First-principles data

Sc2Ga2GeO8 (C2/m), neutral O vacancy (next to 2 Ga and 1 Ge), periodic cell with 26 atoms; M08-HX; theoretical largest energy gap near the Fermi level 5.271 eV; theoretical ε(lowest unoccupied) − ε(highest occupied) 5.271 eV
GaS (R-3m), V substituting for S, 12.5% V; HSE06+D3(BJ) (remark: doubtful: the moment doesn't fit the electron count, so bands are partly filled on this k-mesh); theoretical largest energy gap near the Fermi level 0.264 eV; theoretical ε(lowest unoccupied) − ε(highest occupied) 0.000 eV; total magnetic moment per cell 2.778 μ_B; maximum local spin moment 2.533 μ_B [measured: GaS (3-layer polytype, R-3m): band gap 2.55 eV (film, room-temperature photoluminescence)]
YVO4 (yttrium orthovanadate) (I4_1/amd); HISS; theoretical largest energy gap near the Fermi level 5.311 eV; theoretical ε(lowest unoccupied) − ε(highest occupied) 5.311 eV [measured: band gap 3.7 eV (phosphor host, Eu activated)]
zircon-type bismuth vanadate, In on the Bi site, 1/8 substitution; GW (G0W0 from PBE); theoretical largest energy gap near the Fermi level 4.058 eV; theoretical ε(lowest unoccupied) − ε(highest occupied) 4.058 eV
K2YSbTe4 (P2/m), neutral Y-on-Sb antisite, 32-atom cell; HSE06 hybrid DFT; theoretical largest energy gap near the Fermi level 2.095 eV; theoretical ε(lowest unoccupied) − ε(highest occupied) 2.095 eV
Sr3Mn2O7 (I4/mmm), neutral Sr vacancy (12-fold site), 48-atom cell; HSE06 hybrid DFT (remark: not the ground state); theoretical largest energy gap near the Fermi level 0.403 eV; theoretical ε(lowest unoccupied) − ε(highest occupied) 0.403 eV; total magnetic moment per cell 22 μ_B; maximum local spin moment 2.848 μ_B
FrInO2 (I-42d), neutral O vacancy, 32-atom cell; r2SCAN meta-GGA; theoretical largest energy gap near the Fermi level 1.989 eV; theoretical ε(lowest unoccupied) − ε(highest occupied) 1.989 eV
LiNbO3-type zinc metatitanate (R3c), Se on the Ti site, 1/8 substitution; DFT (PBEsol); theoretical largest energy gap near the Fermi level 2.568 eV; theoretical ε(lowest unoccupied) − ε(highest occupied) 2.568 eV [measured: undoped ZnTiO3 (R-3): band gap 3.1 eV]
chalcopyrite AgInS2 (I-42d), Zr substituting for In, 25% Zr; DD-RSH-CAM (remark: doubtful: the moment doesn't fit the electron count, so bands are partly filled on this k-mesh); theoretical largest energy gap near the Fermi level 1.911 eV; theoretical ε(lowest unoccupied) − ε(highest occupied) 0.000 eV; total magnetic moment per cell 0.750 μ_B; maximum local spin moment 0.349 μ_B [measured: undoped AgInS2 (chalcopyrite, I-42d): band gap 1.9 eV (298 K, low-temperature form)]
Zn5Se3Te2 (R3m); DFT (PBEsol); theoretical largest energy gap near the Fermi level 0.436 eV; theoretical ε(lowest unoccupied) − ε(highest occupied) 0.436 eV
GeSi3 (P31m); DFT-LDA; theoretical largest energy gap near the Fermi level 0.322 eV; theoretical ε(lowest unoccupied) − ε(highest occupied) 0.322 eV
NaBGeO4 (I-4), Zn on the Na site, 1/8 substitution; DFT (PBEsol); theoretical largest energy gap near the Fermi level 3.813 eV; theoretical ε(lowest unoccupied) − ε(highest occupied) 0.000 eV
PdPbF6 (R-3), O on the F site, 1/24 substitution; DFT (PBEsol); theoretical largest energy gap near the Fermi level 0.470 eV; theoretical ε(lowest unoccupied) − ε(highest occupied) 0.191 eV
KCeS2 (R-3m), Ba on the Ce site, 1/7 substitution; r2SCAN meta-GGA; theoretical largest energy gap near the Fermi level 1.715 eV; theoretical ε(lowest unoccupied) − ε(highest occupied) 0.000 eV
ScBiTe3, neutral Sc-on-Bi antisite in a sheet, periodic cell with 35 atoms; HISS; theoretical largest energy gap near the Fermi level 2.097 eV; theoretical ε(lowest unoccupied) − ε(highest occupied) 2.097 eV
MnGa2Se4 (manganese gallium selenide) (I-4), Ge on the Ga site (site 2 of 2), 10% Ge substitution; HSE06 hybrid DFT; theoretical largest energy gap near the Fermi level 1.054 eV; theoretical ε(lowest unoccupied) − ε(highest occupied) 0.933 eV; total magnetic moment per cell 24 μ_B; maximum local spin moment 4.472 μ_B [measured: MnGa2Se4 (I-4): optical gap 2.5 eV (at 298 K, from a Tauc plot of absorption, on a single crystal)]